DFT results

LDA gives PdNi2Si6 (I4/mmm, #139) (4.5 GPa) a density of states within about 0.2 eV of the Fermi level of 0.307 states/eV per atom.
TPSS gives AuBe (P2_13, #198) a density of states within about 0.2 eV of the Fermi level of 0.235 states/eV per atom.
revTPSS predicts that ScNbGe4 (I422, #97) has a density of states within about 0.2 eV of the Fermi level of 0.386 states/eV per atom.
PBE predicts that LuNi2B2C (I4/mmm, #139) has a density of states within about 0.2 eV of the Fermi level of 0.480 states/eV per atom.
PBE+D3(BJ) gives TaNbS3Se (P3m1, #156) (+0.8% (0001) biaxial strain) a density of states within about 0.2 eV of the Fermi level of 0.845 states/eV per atom, an energy relative to the unstrained cell of 1.624 meV/atom and a mean in-plane stress, positive in tension of 1.825 GPa.
WC predicts that TiNbCN (P4/mmm, #123) (lattice fixed to that of HfNbCN) has a density of states within about 0.2 eV of the Fermi level of 0.437 states/eV per atom and a mean Fermi velocity of 6.487 10⁵ m/s.
rSCAN gives MoV4N5 (R-3m) (at 8 GPa) a density of states within about 0.2 eV of the Fermi level of 0.784 states/eV per atom.
PBEsol predicts that Pb2Rh2O5 (P4/mmm, #123) has a density of states within about 0.2 eV of the Fermi level of 0.747 states/eV per atom, a spin polarisation near the Fermi level of -22.33 % and a largest spin moment on one atom of 0.577 μB.
PBEsol gives LaLuFe2O6 (R32) a density of states within about 0.2 eV of the Fermi level of 0.543 states/eV per atom, a spin polarisation near the Fermi level of -67.73 % and a largest spin moment on one atom of 2.362 μB.
PBE predicts that Mg2AuIn (Pmm2, #25) (-1% (010) biaxial strain) has a density of states within about 0.2 eV of the Fermi level of 0.320 states/eV per atom, a mean Fermi velocity of 9.929 10⁵ m/s and a mean in-plane stress, positive in tension of -0.758 GPa.
TPSS predicts that HfTaPd2Si4 (Pm) (+2% biaxial strain in the (100) plane) has a density of states within about 0.2 eV of the Fermi level of 0.307 states/eV per atom.
r2SCAN gives CoCu (Cmmm, #65) (5 GPa) a density of states within about 0.2 eV of the Fermi level of 0.655 states/eV per atom, a mean Fermi velocity of 4.422 10⁵ m/s, a spin polarisation near the Fermi level of -58.56 % and a largest spin moment on one atom of 1.836 μB.
r2SCAN gives CoTi (Pm-3m) a density of states within about 0.2 eV of the Fermi level of 0.559 states/eV per atom, a mean Fermi velocity of 4.451 10⁵ m/s, a spin polarisation near the Fermi level of 66.52 % and a largest spin moment on one atom of 1.419 μB.
PBEsol gives Fe5Pt3Ni2 (P4/mmm) (-4.5% biaxial strain in the (100) plane, other dimensions held) a density of states within about 0.2 eV of the Fermi level of 0.818 states/eV per atom, a spin polarisation near the Fermi level of -34.19 %, a largest spin moment on one atom of 2.613 μB and a mean in-plane stress, positive in tension of -31.48 GPa.
LAK predicts that IrRh (Pmmm) (-1% uniaxial strain along [001]) has a density of states within about 0.2 eV of the Fermi level of 1.065 states/eV per atom.
PBE gives Pb5C3Ge2 (Imm2, #44) a density of states within about 0.2 eV of the Fermi level of 0.171 states/eV per atom.
PBEsol gives ordered Zr0.8Ti0.2N (R-3m, #166) a density of states within about 0.2 eV of the Fermi level of 0.345 states/eV per atom.
WC gives Cr2Te3 (R-3) a density of states within about 0.2 eV of the Fermi level of 0.286 states/eV per atom, a spin polarisation near the Fermi level of 49.41 % and a largest spin moment on one atom of 2.667 μB. Experimentally, Cr2Te3 (trigonal, Cr-deficient NiAs-type, P-31c) has an ordered moment of 2.6 μB (for Cr, neutron diffraction).
LAK predicts that Co2CuIn (P3m1, #156) (lattice fixed to that of Co2CuAl) has a density of states within about 0.2 eV of the Fermi level of 0.434 states/eV per atom and a largest spin moment on one atom of 2.002 μB.
PBE predicts that NbMoCo6 (P-6m2, #187) (-2.25% uniaxial deformation along [0001]) (remark: doubtful) has a density of states within about 0.2 eV of the Fermi level of 0.875 states/eV per atom and a largest spin moment on one atom of 0.355 μB.
WC gives a sheet of MoReSe4 (ε = +2.25% along the shortest lattice translation, zero transverse strain) a density of states within about 0.2 eV of the Fermi level of 0.566 states/eV per atom.
PBE predicts that MoW2N3 (I4/mmm, #139) (6 GPa) has a density of states within about 0.2 eV of the Fermi level of 0.306 states/eV per atom.
LAK gives NbSiC2 (R3m, #160) a density of states within about 0.2 eV of the Fermi level of 0.432 states/eV per atom and a mean Fermi velocity of 3.460 10⁵ m/s.
LDA predicts that LiMg2Pt (Fm-3m, #225) ((111)-plane biaxial strain: +2%, cell clamped out of plane) has a density of states within about 0.2 eV of the Fermi level of 0.359 states/eV per atom, a mean Fermi velocity of 8.263 10⁵ m/s, an energy relative to the unstrained cell of 7.156 meV/atom and a mean in-plane stress, positive in tension of 3.757 GPa.
revPBE gives Co3Pd3In2Sn2 (Pmm2, #25) (lattice fixed to that of Co3Pd3In2Bi2) a density of states within about 0.2 eV of the Fermi level of 0.915 states/eV per atom, a spin polarisation near the Fermi level of -42.72 % and a largest spin moment on one atom of 1.418 μB.
r2SCAN predicts that ordered Si0.5Sn0.5 (P3m1, #156) (4 GPa) has a density of states within about 0.2 eV of the Fermi level of 0.117 states/eV per atom.
PBEsol gives ZrMoO6 (Pmm2) (-2% biaxial strain in the (100) plane) a density of states within about 0.2 eV of the Fermi level of 0.953 states/eV per atom, an energy relative to the unstrained cell of 10.90 meV/atom and a mean in-plane stress, positive in tension of -5.474 GPa.
PBE gives Te (C2/m, #12) (remark: doubtful) a density of states within about 0.2 eV of the Fermi level of 0.519 states/eV per atom.
r2SCAN gives SrNiOTe (Cmcm, #63) (remark: doubtful) a density of states within about 0.2 eV of the Fermi level of 0.327 states/eV per atom.
GFN1-xTB (tight binding) predicts that Si4CGe3 (Amm2, #38) (-1.6% uniaxial deformation along [010]) has a density of states within about 0.2 eV of the Fermi level of 0.160 states/eV per atom, an energy relative to the unstrained cell of 2.067 meV/atom and a uniaxial stress, positive in tension of -2.087 GPa.
LAK predicts that Sr2VPtO6 (P4/mmm, #123) (remark: doubtful) has a density of states within about 0.2 eV of the Fermi level of 0.192 states/eV per atom, a spin polarisation near the Fermi level of 57.23 % and a largest spin moment on one atom of 0.625 μB.
LDA gives RhCo (P-6m2, #187) (-1% (0001) biaxial strain) a density of states within about 0.2 eV of the Fermi level of 1.557 states/eV per atom, a mean Fermi velocity of 2.914 10⁵ m/s, a spin polarisation near the Fermi level of 18.85 % and a largest spin moment on one atom of 1.475 μB.